DFT results

At the DFT-r2SCAN level, the Re-Fe-Pt compound ReFePt (P3m1) (remark: not the ground state) shows a density of states within about 0.2 eV of the Fermi energy of 1.011 states/eV per atom, an average Fermi velocity of 3.617 10⁵ m/s, a spin polarization near the Fermi level of -29.57 % and a maximum atom-resolved spin moment of 3.055 μ_B.

According to DFT-PBEsol, Ti2NbIr9 (P-3m1) has a compression modulus of 336 GPa.

At the DFT-PBEsol level, Sn5Ge4C3 (P3m1) shows a ΔEf of 0.5 eV per atom.

According to DFT-r2SCAN, the Rh-Zn-Al compound Rh2ZnAl (P4/mmm) has a phonon contribution to the basal-plane electrical resistivity at room temperature of 3.236 μΩ·cm, a phonon-limited resistivity along the c axis at room temperature of 3.763 μΩ·cm, an electron-phonon coupling strength λ of 0.106 and an electron mean free path at room temperature of 36.04 nm.

In experiments on unstrained In2Sr2O5 (Ima2), the volume is 15.46 Å³/atom (diffraction). According to PET-MAD-S 1.6 (machine-learned potential), brownmillerite-type In2Sr2O5 (uniaxially strained by -1.6% along [100]) has an average volume per atom of 16 Å³ per atom.

At the DFT-HSE06 level, Cd4ZnTe5 (R3m) shows an a-axis length of 4.579 angstrom, a lattice constant c of 56.28 angstrom, a theoretical density of 5.622 g/cm^3 and an avg. NN distance rNN of 2.786 angstrom.

Experiment gives unstrained GaSb (sphalerite, F-43m) a band gap of 0.68 eV (298 K). According to mBEEF, gallium(III) antimonide-I (biaxial ε∥ = -2%, (001) plane) has a computed lowest direct band-gap energy E_dir of 0.182 eV.

According to BEEF-vdW, potassium lanthanum selenide (KLaSe2) (P63/mmc) (remark: without LO-TO splitting) has a highest optical phonon frequency at Γ of 189 1/cm.

According to PET-OMat-S (machine-learned potential), the Pd-Ni-Al compound PdNi2Al (P4/mmm) (uniaxial ε_[001] = -1.5%, ε⊥ = 0) has a lowest q = 0 optical phonon frequency ν_opt (minus sign if imaginary) of 150.4 1/cm.

According to PET-MAD-S 1.6 (machine-learned potential), BiAuOTe (Cmme) has an average volume per atom of 22 Å³ per atom.

According to DFT-r2SCAN, BiLi4RbCsSb (Pmm2) (under 2 GPa pressure) has an average volume per atom of 29 Å³ per atom.

At the DFT (LDA) level, Ba2RuBO6 (Fm-3m) (remark: not the ground state) shows a magnetic moment per atom of 0.1 μB per atom.

At the DFT-HSE06 level, rubidium potassium lanthanum chloride (RbK2LaCl6) (R3) (uniaxially strained by +4.5% along [0001]) shows a computed electronic band gap of 6.6 eV.

According to HSE12s+SOC, magnesium silicide (MgSi) (Cmcm) has a computed electronic band gap of 0.0 eV.

According to DFT-r2SCAN, the Mg-Sc-Pd compound MgSc2Pd3 (P4/mmm) (uniaxial ε_[110] = +3.6%, ε⊥ = 0) (remark: doubtful) has a density of states within about 0.2 eV of the Fermi energy of 0.471 states/eV per atom.

At the DFT-HSE06 level, La6As2SbP3 (C2/m) shows a computed electronic band gap of 0.0 eV.